Computed values

orthorhombic KWSbO6 (Ima2), (100)-oriented surface
functional: band alignment in G0W0 (on r2SCAN's bands)
remark: a learned potential puts a cut that couldn't be used 0.13 J/m² lower
quasiparticle ionisation energy (IE) from G_0W_0: 8.41 eV
G0W0 electron affinity: 3.36 eV
conduction-band margin for H₂ generation at pH 7 from one-shot GW: 0.66 eV
depth of the G₀W₀ valence band maximum below the water oxidation level at pH 7: 3.16 eV
min(HER margin, OER margin) at pH = 7 (G0W0, lowest-energy facet): 0.66 eV

beta-Zn2V2O7, (110)-oriented surface
functional: band alignment in G0W0 (on r2SCAN's bands)
remark: about 0.7 eV more on a face of like energy
quasiparticle ionisation energy (IE) from G_0W_0: 8.44 eV
E_vac − E_CBM (G0W0, most stable face): 4.68 eV

monoclinic CdSiAsP (Cc), (20-1)-oriented surface
functional: band alignment in G0W0 (on r2SCAN's bands)
quasiparticle ionisation energy (IE) from G_0W_0: 5.93 eV
E_vac − E_CBM (G0W0, most stable face): 4.01 eV

orthorhombic GaAsSe3 (Cmc21), (010)-oriented surface
functional: band alignment in G0W0 (on r2SCAN's bands)
quasiparticle ionisation energy (IE) from G_0W_0: 6.08 eV
E_vac − E_CBM (G0W0, most stable face): 4.48 eV

orthorhombic Na2AgSb (Cmcm), (110)-oriented surface, against: InP
functional: band alignment in G0W0 (on r2SCAN's bands)
quasiparticle ionisation energy (IE) from G_0W_0: 4.00 eV
G0W0 electron affinity: 2.77 eV
G0W0 conduction band offset relative to InP: 1.77 eV
G0W0 hole injection barrier from InP: -1.98 eV
G0W0 barrier min(Φe, Φh) for injection from InP: -1.98 eV

BiTaO4 (P-1), (001) surface
functional: band alignment in G0W0 (on r2SCAN's bands)
remark: about 0.5 eV more on a face of like energy
quasiparticle ionisation energy (IE) from G_0W_0: 7.13 eV
E_vac − E_CBM (G0W0, most stable face): 2.73 eV

rhombohedral Hg3(BO3)2 (R-3c), (11-20)-oriented surface, atoms: as cut
functional: band alignment in G0W0 (on r2SCAN's bands)
quasiparticle ionisation energy (IE) from G_0W_0: 7.08 eV
G0W0 electron affinity: 2.47 eV

orthorhombic ordered Ga0.2Al0.8Sb (Imm2), (010)-oriented surface, atoms: as cut
functional: band alignment in G0W0 (on r2SCAN's bands)
quasiparticle ionisation energy (IE) from G_0W_0: 5.57 eV
G0W0 electron affinity: 3.79 eV

rhombohedral Tl2ZrBr6 (R-3), (0001)-oriented surface
functional: band alignment in G0W0 (on r2SCAN's bands)
quasiparticle ionisation energy (IE) from G_0W_0: 8.21 eV
E_vac − E_CBM (G0W0, most stable face): 3.70 eV

forsterite (Mg2SiO4) (Pnma), (010)-oriented surface
functional: G0W0@r2SCAN, with the vacuum from r2SCAN
quasiparticle ionisation energy (IE) from G_0W_0: 9.08 eV
G0W0 electron affinity: 0.68 eV

rhombohedral CdCN2 (R-3m), (10-14)-oriented surface
functional: band alignment in G0W0 (on r2SCAN's bands)
quasiparticle ionisation energy (IE) from G_0W_0: 6.72 eV
G0W0 electron affinity: 2.50 eV

MgSiO3 post-perovskite (Cmcm), (112)-oriented surface
functional: band alignment in G0W0 (on r2SCAN's bands)
quasiparticle ionisation energy (IE) from G_0W_0: 9.53 eV
E_vac − E_CBM (G0W0, most stable face): 0.91 eV

orthorhombic Ag2SnTe2Se (Cmc21), (100)-oriented surface
functional: band alignment in G0W0 (on r2SCAN's bands)
quasiparticle ionisation energy (IE) from G_0W_0: 5.58 eV
E_vac − E_CBM (G0W0, most stable face): 5.21 eV

wurtzite GaN (P63mc), (10-10)-oriented surface
functional: band alignment in G0W0 (on r2SCAN's bands)
quasiparticle ionisation energy (IE) from G_0W_0: 7.01 eV
G0W0 electron affinity: 3.50 eV
G0W0 hole injection barrier from CdTe at the lowest-energy surface: 0.72 eV
G0W0 barrier min(Φe, Φh) for injection from CdTe: 0.72 eV
ΔEc relative to CdTe (G0W0, most stable surface): 0.99 eV
measured: electron affinity = 4.06 eV ((10-10) face, scanning tunnelling spectroscopy in vacuum); GaN (P63mc): ionisation energy = 7.5 eV (p-type; sum of electron affinity and band gap)

monoclinic InTaO4, (100)-oriented surface
functional: band alignment in G0W0 (on r2SCAN's bands)
quasiparticle ionisation energy (IE) from G_0W_0: 7.17 eV
G0W0 electron affinity: 1.41 eV

rhombohedral CaPbTe2 (R-3m), (10-14)-oriented surface, against: Si
functional: band alignment in G0W0 (on r2SCAN's bands)
quasiparticle ionisation energy (IE) from G_0W_0: 5.22 eV
G0W0 electron affinity: 2.86 eV
G0W0 electron injection barrier from Si at the most stable facet: 1.76 eV
energy barrier for hole injection from silicon at the most stable face in one-shot GW: -0.72 eV
lower of the G0W0 electron and hole injection barriers from silicon: -0.72 eV

HP-Bi2O3 (P31c), (10-10)-oriented surface
functional: band alignment in G0W0 (on r2SCAN's bands)
quasiparticle ionisation energy (IE) from G_0W_0: 6.36 eV
G0W0 electron affinity: 3.61 eV
conduction-band margin for H₂ generation at pH 7 from one-shot GW: 0.41 eV
depth of the G₀W₀ valence band maximum below the water oxidation level at pH 7: 1.10 eV
min(HER margin, OER margin) at pH = 7 (G0W0, lowest-energy facet): 0.41 eV

monoclinic MgBe2Te3 (Cc), (101)-oriented surface
functional: band alignment in G0W0 (on r2SCAN's bands)
quasiparticle ionisation energy (IE) from G_0W_0: 6.54 eV
E_vac − E_CBM (G0W0, most stable face): 3.20 eV

SrSbO2Cl (Cmcm), (010) surface
functional: band alignment in G0W0 (on r2SCAN's bands)
remark: about 0.6 eV less on a face of like energy
quasiparticle ionisation energy (IE) from G_0W_0: 7.24 eV
E_vac − E_CBM (G0W0, most stable face): 2.08 eV

rhombohedral Sb3AsS6 (R3m), (0001)-oriented surface
functional: band alignment in G0W0 (on r2SCAN's bands)
quasiparticle ionisation energy (IE) from G_0W_0: 6.06 eV
E_vac − E_CBM (G0W0, most stable face): 5.43 eV

monoclinic LaC2BrO6 (C2/c), (22-1)-oriented surface
functional: band alignment in G0W0 (on r2SCAN's bands)
quasiparticle ionisation energy (IE) from G_0W_0: 9.00 eV
E_vac − E_CBM (G0W0, most stable face): 2.71 eV

Ge3TeSe2 (P3m1), (11-20) surface
functional: band alignment in G0W0 (on r2SCAN's bands)
remark: a learned potential puts a cut that couldn't be used 0.06 J/m² lower
quasiparticle ionisation energy (IE) from G_0W_0: 5.17 eV
G0W0 electron affinity: 4.41 eV
G0W0 hole injection barrier from GaAs at the lowest-energy surface: -0.57 eV
G0W0 barrier min(Φe, Φh) for injection from GaAs: -0.57 eV
ΔEc relative to GaAs (G0W0, most stable surface): -0.25 eV

monoclinic Bi2MgO4 (C2/m), (001)-oriented surface
functional: band alignment in G0W0 (on r2SCAN's bands)
quasiparticle ionisation energy (IE) from G_0W_0: 6.45 eV
E_vac − E_CBM (G0W0, most stable face): 2.93 eV

MoAs2O6 (Aea2), (010) surface
functional: band alignment in G0W0 (on r2SCAN's bands)
quasiparticle ionisation energy (IE) from G_0W_0: 8.51 eV
E_vac − E_CBM (G0W0, most stable face): 5.19 eV

orthorhombic InAsTe3 (Cmc21), (010)-oriented surface
functional: band alignment in G0W0 (on r2SCAN's bands)
quasiparticle ionisation energy (IE) from G_0W_0: 5.68 eV
E_vac − E_CBM (G0W0, most stable face): 5.14 eV

trigonal AlGeO3 (P-31m), (0001)-oriented surface
functional: band alignment in G0W0 (on r2SCAN's bands)
quasiparticle ionisation energy (IE) from G_0W_0: 8.03 eV
E_vac − E_CBM (G0W0, most stable face): 1.69 eV

rhombohedral PbHgO2 (R-3m), (0001)-oriented surface
functional: band alignment in G0W0 (on r2SCAN's bands)
remark: a learned potential puts a cut that couldn't be used 0.32 J/m² lower; the crystal distorts in a learned potential
quasiparticle ionisation energy (IE) from G_0W_0: 4.95 eV
G0W0 electron affinity: 2.73 eV
energy barrier for hole injection from silicon at the most stable face in one-shot GW: -0.98 eV
lower of the G0W0 electron and hole injection barriers from silicon: -0.98 eV
G0W0 electron injection barrier from Si at the most stable facet: 1.89 eV

triclinic ordered Ga0.5Al1.5O3 (P-1), (100)-oriented surface
functional: G0W0@r2SCAN, with the vacuum from r2SCAN
quasiparticle ionisation energy (IE) from G_0W_0: 10.15 eV
G0W0 electron affinity: 3.10 eV

tetragonal LuOI (P4/nmm), (100)-oriented surface
functional: band alignment in G0W0 (on r2SCAN's bands)
quasiparticle ionisation energy (IE) from G_0W_0: 6.90 eV
G0W0 electron affinity: 1.78 eV

monoclinic LiC6O5N2H5 (P21/m), (001)-oriented surface
functional: band alignment in G0W0 (on r2SCAN's bands)
quasiparticle ionisation energy (IE) from G_0W_0: 8.39 eV
E_vac − E_CBM (G0W0, most stable face): 2.90 eV

zincblende GaAs (F-43m), (110)-oriented surface
functional: band alignment in G0W0 (on r2SCAN's bands)
quasiparticle ionisation energy (IE) from G_0W_0: 5.75 eV
G0W0 electron affinity: 4.47 eV
conduction-band margin for H₂ generation at pH 7 from one-shot GW: -0.45 eV
depth of the G₀W₀ valence band maximum below the water oxidation level at pH 7: 0.49 eV
min(HER margin, OER margin) at pH = 7 (G0W0, lowest-energy facet): -0.45 eV
measured: ionisation energy = 5.4 eV (single crystal, (110) face, cleaved surface, photoelectric yield spectra), electron affinity = 4.07 eV (single crystal, (110) face, photoelectric threshold minus gap)

Bi2Ge2Se5 (P-3m1), (0001) surface
functional: band alignment in G0W0 (on r2SCAN's bands)
remark: the crystal distorts in a learned potential
quasiparticle ionisation energy (IE) from G_0W_0: 5.72 eV
G0W0 electron affinity: 5.07 eV
G0W0 hole injection barrier from CdTe at the lowest-energy surface: -0.57 eV
G0W0 barrier min(Φe, Φh) for injection from CdTe: -0.58 eV
ΔEc relative to CdTe (G0W0, most stable surface): -0.58 eV